Simulation summary

[PET-MAD-S 1.6 (machine-learned potential)] AlB2-type ScB2 [P6/mmm] (remark: without LO-TO splitting): highest phonon wavenumber at q = 0 (without LO–TO splitting) = 706 cm⁻¹
[PET-OMAD-S (machine-learned potential)] rock-salt TiN [Fm-3m] (remark: without LO-TO splitting): highest phonon wavenumber at q = 0 (without LO–TO splitting) = 534 cm⁻¹
[r²SCAN] TiHfCN [P3m1, trigonal] (remark: without LO-TO splitting): highest phonon wavenumber at q = 0 (without LO–TO splitting) = 725 cm⁻¹
[SevenNet-0 (machine-learned potential)] AgCuAl [F-43m, cubic] (remark: without LO-TO splitting): highest phonon wavenumber at q = 0 (without LO–TO splitting) = 226 cm⁻¹
[GGA-PBEsol] Ti2NbCN2 [I4mm, tetragonal] (remark: without LO-TO splitting): highest phonon wavenumber at q = 0 (without LO–TO splitting) = 672 cm⁻¹
[PET-OMAD-S (machine-learned potential)] BeCdZnTe3 [P3m1, trigonal] (remark: without LO-TO splitting): highest phonon wavenumber at q = 0 (without LO–TO splitting) = 467 cm⁻¹
[GGA-PBEsol] cubic barium dichloride (remark: without LO-TO splitting): highest phonon wavenumber at q = 0 (without LO–TO splitting) = 163 cm⁻¹
[GGA-PBEsol] delafossite ScCuO2 [R-3m, rhombohedral], +1% biaxial strain in the (10-10) plane (remark: without LO-TO splitting): highest phonon wavenumber at q = 0 (without LO–TO splitting) = 674 cm⁻¹
[GGA-PBE] zinc-blende cadmium monosulfide [F-43m, cubic] (remark: without LO-TO splitting): highest phonon wavenumber at q = 0 (without LO–TO splitting) = 216 cm⁻¹ [expt.: CdS (F-43m): highest zone-centre phonon = 246 cm⁻¹ (film, 4.1 nm, 100 K, in situ resonant Raman)]
[PET-OMAD-S (machine-learned potential)] ordered Ge0.375Si0.625 [P-4m2, tetragonal] (remark: without LO-TO splitting): highest phonon wavenumber at q = 0 (without LO–TO splitting) = 471 cm⁻¹
[r²SCAN] rock-salt TaC [Fm-3m], at 16 GPa (remark: without LO-TO splitting): highest phonon wavenumber at q = 0 (without LO–TO splitting) = 587 cm⁻¹
[PET-OMAD-S (machine-learned potential)] Nb3W3Al2 [R32] (remark: without LO-TO splitting): highest phonon wavenumber at q = 0 (without LO–TO splitting) = 313 cm⁻¹
[r²SCAN] hcp Cd [P63/mmc], -0.8% uniaxial strain along [0001] (remark: without LO-TO splitting): highest phonon wavenumber at q = 0 (without LO–TO splitting) = 87 cm⁻¹
[GGA-PBEsol] hexagonal trilithium phosphide [P63/mmc, hexagonal] (remark: without LO-TO splitting): highest phonon wavenumber at q = 0 (without LO–TO splitting) = 489 cm⁻¹
[PET-MAD-S 1.6 (machine-learned potential)] rock-salt lead monoselenide (remark: without LO-TO splitting): highest phonon wavenumber at q = 0 (without LO–TO splitting) = 47 cm⁻¹ [expt.: zone-centre TO phonon = 44 cm⁻¹ (NaCl type, 77 K)]
[r²SCAN] rock-salt ZrN [Fm-3m] (remark: without LO-TO splitting): highest phonon wavenumber at q = 0 (without LO–TO splitting) = 488 cm⁻¹
[PET-MAD-S 1.6 (machine-learned potential)] TaW3 [Cmmm, orthorhombic] (remark: without LO-TO splitting): highest phonon wavenumber at q = 0 (without LO–TO splitting) = 189 cm⁻¹
[PET-OMAD-S (machine-learned potential)] Sc3BSn [Pm-3m, cubic] (remark: without LO-TO splitting): highest phonon wavenumber at q = 0 (without LO–TO splitting) = 481 cm⁻¹
[PET-OMAD-S (machine-learned potential)] chalcopyrite lithium gallium ditelluride [I-42d, tetragonal] (remark: without LO-TO splitting): highest phonon wavenumber at q = 0 (without LO–TO splitting) = 325 cm⁻¹ [expt.: highest zone-centre phonon = 340 cm⁻¹ (Raman and infrared spectra)]
[r²SCAN] ordered Hf0.5Zr0.5Ge0.5Si0.5 [P4/mmm, tetragonal] (remark: without LO-TO splitting): highest phonon wavenumber at q = 0 (without LO–TO splitting) = 342 cm⁻¹
[PET-OMAD-S (machine-learned potential)] platinum diarsenide [Pa-3, cubic] (remark: without LO-TO splitting): highest phonon wavenumber at q = 0 (without LO–TO splitting) = 275 cm⁻¹
[GGA-PBEsol] half-Heusler TiIrSb (remark: without LO-TO splitting): highest phonon wavenumber at q = 0 (without LO–TO splitting) = 229 cm⁻¹
[GGA-PBE] HfZrCO [P4/mmm, tetragonal] (remark: without LO-TO splitting): highest phonon wavenumber at q = 0 (without LO–TO splitting) = 537 cm⁻¹
[GGA-PBEsol] BaCd2Sb2 [P-3m1, trigonal] (remark: without LO-TO splitting): highest phonon wavenumber at q = 0 (without LO–TO splitting) = 139 cm⁻¹